DFT results

PET-OMAD-S (machine-learned potential) gives CdGa₄SSb₄ (#160) an enthalpy of formation of -0.22 eV per atom.

Measurements on CuGaSeTe (I-42d) find a band gap of 1.5 eV (film, optical transmittance and reflectance). PBEsol0 predicts that CuGaSeTe (#24) has a computed band gap of 1.70 eV.

DFT (PBEsol) gives F₆PRh (#148) a mean atomic volume of 12.6 Å3/atom.

r²SCAN+SOC gives Rh₂Ta (#63) (biaxial ε∥ = -3.6%, (010) plane) a mean atomic volume of 14.6 Å3/atom.

DFT (r2SCAN) gives GaMgRhTi (#216) an enthalpy of formation of -0.58 eV per atom.

DFT (r2SCAN) predicts that C₃Ta₂V (#164) has a unit-cell edge length a of 3.104 Å, a c-axis lattice parameter of 7.503 Å, a density ρ of 11.91 g cm⁻³ and an average nearest-neighbor distance of 2.171 Å.

DFT (PBEsol) gives OSTe₂Zn₄ (#111) an enthalpy of formation of -0.58 eV per atom.

hybrid DFT (HSE06) gives CF₂Sc₂ (#164) (remark: doubtful) a hole effective mass (harmonic mean over directions) of 1.029 mₑ.

r²SCAN+D3(BJ)-ATM predicts that AgClSSr (#129) (-2.4% uniaxial deformation along [001]) has an energy relative to the unstrained structure of 1.647 meV/atom and a uniaxial stress (tension positive) of -0.943 GPa.

hybrid DFT (HSE06) predicts that KLi₂SbSe₄ (#121) has a computed band gap of 2.26 eV.

DFT (PBEsol) predicts that Li₃SbSe₄ (#215) has an enthalpy of formation of -0.67 eV per atom.

DFT (r2SCAN) predicts that CdZn5S4Te2 (P3m1) (on the lattice of MgZn5S4Te2) has an average nearest-neighbor distance of 2.408 Å and an average Cd-site bond length (4 nearest neighbors) of 2.732 Å.

TM gives Cl₂CsI₂KPd (#10) a mean atomic volume of 35.8 Å3/atom.

DFT (PBEsol) predicts that Al₆BaCu (#123) has a bulk modulus K of 68 GPa.

BLYP+SOC predicts that ZnZrIrNi (F-43m) has a D(E) averaged from about 0.2 eV below to about 0.2 eV above EF of 0.655 states/eV per atom.

DFT (PBEsol) gives Zr4CN3 (Amm2) a bulk modulus K of 228 GPa.

DFT (r2SCAN) predicts that CuRh₂ (#139) has an in-plane ρ0 × λ (⊥ c) of 5.291 10⁻¹⁶ Ω m² and a bulk resistivity × MFP, c direction of 5.404 10⁻¹⁶ Ω m².

hybrid DFT (HSE06) predicts that CoIrSi₄Ti₂Zr₂ (#21) has a D(E) averaged from about 0.2 eV below to about 0.2 eV above EF of 0.373 states/eV per atom, a spin polarization ratio near the Fermi energy of 21.51 % and a maximum site-projected spin moment of 1.675 μB.

DFT (PBEsol) predicts that Fe₄Nb₃Sb₄V (#215) has a hole effective mass (harmonic mean over directions) of 0.948 mₑ, an arithmetic mean of the Voigt and Reuss shear moduli of 78.42 GPa, a Young's modulus E in the Hill approximation of 205.6 GPa, a maximum phonon frequency at Γ (simulation cell) of 334.8 cm⁻¹, an excess enthalpy over a mechanical mixture of F-43m NbFeSb and F-43m VFeSb of 10.19 meV/atom and a Voigt-Reuss-Hill Poisson ratio ν_VRH of 0.311.

hybrid DFT (HSE06) predicts that BBaBrO₃Pb (#143) has a computed smallest direct gap of 5.269 eV.

MACE-MPA-0 (machine-learned potential) gives S₆SrTa₂ (#162) an elastic constant C44 of 10.17 GPa, a maximum phonon frequency at Γ (simulation cell) of 350.2 cm⁻¹, a Voigt-Reuss-Hill Poisson ratio ν_VRH of 0.344, a longitudinal sound speed in the polycrystalline material of 3.700 km/s, a transverse sound velocity vt of the polycrystalline aggregate of 1.804 km/s and a Debye temperature ΘD from the average sound velocity of 205.9 K.

EAM (force field) predicts that AgCu (#123) has a lowest ω_opt(Γ) (< 0 if imaginary) of 144.1 cm⁻¹.

When CaTe (Fm-3m) at ambient pressure is measured, the volume is 31.93 Å³/atom (diffraction). PET-OMat-S+D3(BJ) (machine-learned potential) predicts that CaTe (P63/mmc) (at 1.5 GPa, started as NiAs type) has a mean atomic volume of 30.5 Å3/atom.

SG4 gives Cu₃Nb (#123) a computed band gap of 0.00 eV.